First-principles data

| compound | symmetry | measured | theory | bulk modulus (Reuss bound) at 300 K calculated with r²SCAN [GPa] |
|---|---|---|---|---|
| monoclinic yttrium arsenate | #14 | YAsO4 (zircon, I41/amd): bulk modulus = 142 GPa (powder, 300 K, high-pressure XRD) | r²SCAN, Reuss's bound at 300 K | 116.6 |
| hexagonal Nd2Cd3Zn3Ge3 | #189 | - | r²SCAN, Reuss's bound at 300 K | 73.6 |
| rhombohedral magnesium zirconate | #161 | - | r²SCAN, Reuss's bound at 300 K | 155.2 |
| trigonal Zn4Ta2O9 | #165 | - | r²SCAN, Reuss's bound at 300 K | 167.7 |
| tetragonal Cu4Zn | #87 | - | r²SCAN, Reuss's bound at 300 K | 140.8 |
| hexagonal Li6BeO4 | #186 | - | r²SCAN, Reuss's bound at 300 K | 87.9 |
| cubic Al16SiAs15 | #217 | - | r²SCAN, Reuss's bound at 300 K | 73.1 |
| rhombohedral YNbN2 | #160 | - | r²SCAN, Reuss's bound at 300 K | 228.4 |
| wurtsalt ZnZrN2 | #156 | - | r²SCAN, Reuss's bound at 300 K | 185.5 |
| cubic Ag4Zn | #198 | - | r²SCAN, Reuss's bound at 300 K | 91.8 |
| orthorhombic AlNbO3 | #31 | - | r²SCAN, Reuss's bound at 300 K | 134.2 |
| cubic Si7C | #215 | - | r²SCAN, Reuss's bound at 300 K | 110.2 |
| tetragonal Mn2TiO6 | #136 | - | r²SCAN, Reuss's bound at 300 K | 234.5 |
| Ag6Zn2Si | Imm2 | - | r²SCAN, Reuss's bound at 300 K | 90.9 |
| half-Heusler ZrCoSb | - | bulk modulus = 135 GPa | r²SCAN, Reuss's bound at 300 K | 141.6 |
| cubic nickel(II) sulfide | #225 | NiS (NiAs type, P63/mmc): bulk modulus = 156 GPa (diamond-anvil powder XRD) | r²SCAN, Reuss's bound at 300 K | 40.5 |